Formula & Symmetry & System & Functional & Average volume per atom [A^3/atom] & observed \\
\hline
CuTeSeCl & P2₁/c, monoclinic & - & r²SCAN+rVV10 & 25.0 & - \\
alpha-PbO2-type GeO₂ & - & - & r²SCAN & 9.1 & GeO2 (P42/mnm): volume = 9.26 Å³/atom (diffraction) \\
Sr4Ge3O10 & I4/mmm & - & r²SCAN & 11.8 & - \\
Cr₃C₂ & Cmcm, orthorhombic & non-spin-polarized & r²SCAN+rVV10 & 8.8 & Cr3C2 (Pnma): volume = 8.98 Å³/atom (diffraction) \\